First-principles data

PBEsol gives MgS in F4̄3m, No. 216 a Voigt–Reuss–Hill shear modulus of 18.25 GPa, a Young's modulus (Voigt–Reuss–Hill average) of 49.60 GPa, a second-order elastic constant C11 of 71.29 GPa, a second-order elastic constant C12 of 52.04 GPa and a second-order elastic constant C44 of 27.97 GPa.

rSCAN predicts that a two-dimensional (2D) nanosheet of ZrTe₂ has an ionisation energy of 5.99 eV.

PBE gives In4AlP2Sb3 in R3m (remark: doubtful: it includes the strain energy of another functional's geometry) a formation energy from the elements of -0.10 eV per atom.

PBE gives Zr4Nb2CN5 in Pm (+1% biaxial strain in the (100) plane) a computed energy gap of 0.00 eV.

PBE gives a sheet of HfZrSnSe6 (+3% biaxial strain in its plane) an ionisation energy of 5.97 eV.

PBE predicts that Zr₃N₂ in R3m, No. 160 has a mean atomic volume of 14.6 Å³ per atom.

Experimentally, PbTe (Fm-3m) has a band gap of 0.29 eV (powder, diffuse reflectance). PBE0@PBE gives rock salt PbTe in Fm3̄m, No. 225 a computed energy gap of 1.51 eV.

PBEsol+D3(BJ) gives AgGaSeTe in Cm (remark: doubtful: it includes the strain energy of another functional's geometry) a formation energy from the elements of -0.09 eV per atom.

CHGNet 0.3.0 (machine-learned potential) gives SiSn in Fm-3m a Voigt–Reuss–Hill shear modulus of 26.43 GPa, a Young's modulus (Voigt–Reuss–Hill average) of 62.21 GPa, an energy relative to the P3m1 phase of 236.0 meV per atom, a Poisson's ratio (Voigt–Reuss–Hill average) of 0.177, a longitudinal wave velocity of the polycrystalline aggregate of 3.650 km s⁻¹ and a v_t (polycrystal) of 2.287 km s⁻¹.

SevenNet-l3i5 (machine-learned potential) predicts that Hf₃Si₃N₈ in R3, No. 146 has a second-order elastic constant C44 of 65.16 GPa, a Poisson's ratio (Voigt–Reuss–Hill average) of 0.308, a longitudinal wave velocity of the polycrystalline aggregate of 5.787 km s⁻¹, a v_t (polycrystal) of 3.047 km s⁻¹ and a Debye temperature from elastic wave velocities of 446.8 K.

rev-vdW-DF2 predicts that AlBP₂ in C2/m, No. 12 (under an applied pressure of 2 GPa) has a maximum distance from B to its first-shell neighbors of 2.180 Å and a volumetric change of -1.890 %.

r2SCAN gives GaOs₃ in Fm3̄m, No. 225 a DOS within ~0.2 eV of E_F of 0.935 states/eV per atom and a mean carrier speed at the Fermi energy of 2.896 10⁵ m/s.

rev-vdW-DF2 gives H in I4/mmm, No. 139 (uniaxial strain ∥ [001]: +2.4%) an average transverse strain of -1.444 %.

LAK predicts that PdNiAuGe in P3m1, No. 156 (remark: doubtful) has a mean carrier speed at the Fermi energy of 4.222 10⁵ m/s.

HSE06@PBE predicts that a two-dimensional (2D) nanosheet of GeBi₂Te₄ (both in-plane lattice constants changed by +3%) has an EA of 4.42 eV.

LDA predicts that In6GaAlN8 in Pm (remark: doubtful: it includes the strain energy of another functional's geometry) has a formation energy from the elements of -0.39 eV per atom.